DFT results

According to SevenNet-0 (machine-learned potential), orthorhombic In4PAsSb2 in Fmm2 has an average volume per atom of 32.1 Å³/atom.

At the PBE+D3 level, enargite-type Cu3PSe4 (-1% (100) biaxial strain) shows a computed Eg^dir of 0.251 eV. In the lab, Cu3PSe4 (Pmn21) shows an optical gap of 1.4 eV (at room temperature, by diffuse reflectance, on a powder).

At the MACE-MPA-0 (machine-learned potential) level, rhombohedral Sc2Ga2AlN5 in R-3m shows an average volume per atom of 10.2 Å³/atom.

According to GGA-PBE, tetragonal Ba6SnSiO10 in I-42m (remark: doubtful: it includes the strain energy of another functional's geometry) has a ΔHf of -2.51 eV per atom.

At the Stillinger-Weber (force field) level, trigonal ordered CdS0.5Se0.5 in P3m1 shows an average volume per atom of 26.2 Å³/atom.

At the MACE-MPA-0 (machine-learned potential) level, tetragonal CaPbHf2O6 in P4/mmm shows an elastic tensor component C44 of 62.56 GPa, a Poisson's ratio νH in the Hill approximation of 0.289, a longitudinal sound speed in the polycrystalline material of 5.831 km s⁻¹, a speed of sound (shear waves, polycrystal) of 3.177 km s⁻¹ and a ΘD (elastic) of 437.1 K.

At the GGA-PBE level, monoclinic ordered InAs0.5Sb0.5 in Cm shows an a of 7.842 angstrom, a cell length b of 4.525 angstrom, a unit cell dimension c of 7.451 angstrom, a density of 5.355 g/cm3 and a mean nearest-neighbor separation of 2.734 angstrom.

According to GGA-PBEsol, monoclinic Pd2GeBi in Cm (+1% strain applied along the [100] axis) has a near-Fermi-level density of states (DOS, window half-width ≈ 0.2 eV) of 0.356 states/eV per atom.

At the LAK level, Pb3ZrNb2O9 in P4/mmm (-2% biaxial strain in the (001) plane) shows a near-Fermi-level density of states (DOS, window half-width ≈ 0.4 eV) of 0.279 states/eV per atom.

At the GGA-PBE level, tetragonal HfZrNbN3 in I4mm (+3% (001) biaxial strain) shows a near-Fermi-level density of states (DOS, window half-width ≈ 0.2 eV) of 0.394 states/eV per atom, an energy relative to the unstrained structure of 37.64 meV/atom and an average in-plane stress (tensile positive) of 16.56 GPa.

At the PET-OMat-S (machine-learned potential) level, GeSi3 in P-4m2 (-4.5% biaxial strain in the (001) plane, other dimensions held) shows an energy relative to the unstrained structure of 55.56 meV/atom and an average in-plane stress (tensile positive) of -10.27 GPa.

According to GGA-PBEsol, orthorhombic ordered Si0.5Sn0.5 in Imm2 (+1.2% (001) biaxial strain) has an average volume per atom of 27.1 Å³/atom.

At the RPBE level, tetragonal Cs2Pb2Cl3Br3 in P4mm shows a computed Eg^dir of 2.030 eV. When CsPbBr1.5Cl1.5 (alloy, Pnma) is measured, the band gap is 2.72 eV.

According to r²SCAN, tetragonal CdFe2O4 in I41/amd has a computed Eg^dir of 1.045 eV. In experiments on CdFe2O4 (alloy, Fd-3m), the smallest direct gap is 2.1 eV (film, 130 nm, optical absorption).

At the GGA-PBEsol level, LaScAl2O6 in I-42m shows an a of 5.211 angstrom, a unit cell dimension c of 7.439 angstrom, a density of 5.488 g/cm3 and a mean nearest-neighbor separation of 1.971 angstrom.

At the PBE+D3 level, SnGa4Te7 in P-3m1 shows a computed VBM–CBM gap of 0.00 eV.